Within PBE+U, NiVP2O8 (space group P21/m, no. 11) is found to have a net magnetic moment of 0.08 μB per atom.

Ga3N2P (space group P3m1, no. 156) was studied in PBEsol, where its lattice constant a equals 3.384 Å, its lattice constant c equals 16.92 Å, its density equals 5.308 g/cm³ and its mean distance to the nearest neighbour equals 2.013 Å.

Within GW (G₀W₀@PBE), ScAlO3 (space group R32, no. 155) (+1.5% isotropic strain within the (10-10) plane) is found to have a calculated smallest direct gap of 7.015 eV.

Within MACE-MPA-0 (machine-learned potential), InGa2Al3N6 (space group Cm, no. 8) (under 4 GPa pressure) is found to have a volume of 11.5 Å³ per atom.

MnS2 (space group Fd-3m, no. 227) (FM spin arrangement) was studied in PBE, where its volume equals 18.7 Å³ per atom. Measurements on MnS2 (Pa-3) find a volume of 18.76 Å³/atom (diffraction).

Within PBEsol, Ba2SnTiO6 (space group P4/mmm) is found to have a volume of 13.3 Å³ per atom.

Within PBE, CdGeNAs (space group P3m1, no. 156) is found to have a lattice constant a of 3.801 Å, a lattice constant c of 6.420 Å, a density of 5.663 g/cm³ and a mean distance to the nearest neighbour of 2.115 Å.

Within PBEsol, Mn2PtNi5 (space group P4/mmm, no. 123) (-3% axial strain along [100] at fixed cross-section) is found to have a density of states within about 0.2 eV of the Fermi level of 1.107 states/eV per atom, a spin polarisation near the Fermi level of 15.72 %, a largest spin moment on one atom of 3.156 μB, an energy relative to the unstrained cell of 10.34 meV/atom and a uniaxial stress, positive in tension of -9.590 GPa.

MgCo6Ge6 (space group P6/mmm) (-1.5% biaxial strain in the (0001) plane) was studied in PET-OMAD-S (machine-learned potential), where its energy relative to the unstrained cell equals 6.238 meV/atom and its mean in-plane stress, positive in tension equals -5.407 GPa.

Within PBEsol, In3As2Sb (space group I-4m2, no. 119) is found to have a lattice constant a of 4.417 Å, a lattice constant c of 18.64 Å, a density of 5.628 g/cm³ and a mean distance to the nearest neighbour of 2.680 Å.

Cu2FeTiSe4 (space group I-42m, no. 121) was studied in SevenNet-l3i5 (machine-learned potential), where its shear modulus (Hill average) equals 10.97 GPa, its Young's modulus (Hill average) equals 30.64 GPa, its highest zone-centre vibration of the computed cell equals 289.0 cm⁻¹, its Poisson's ratio (Hill average) equals 0.396, its longitudinal speed of sound in a polycrystal equals 3.544 km/s and its transverse speed of sound in a polycrystal equals 1.470 km/s.

NaGa3Al (space group P6/mmm, no. 191) was studied in r²SCAN, where its density equals 4.538 g/cm³, its mean distance to the nearest neighbour equals 2.802 Å, its lattice constant a equals 5.552 Å, its lattice constant c equals 7.103 Å and its mean distance from the Ga site to its 2 nearest neighbours equals 2.715 Å.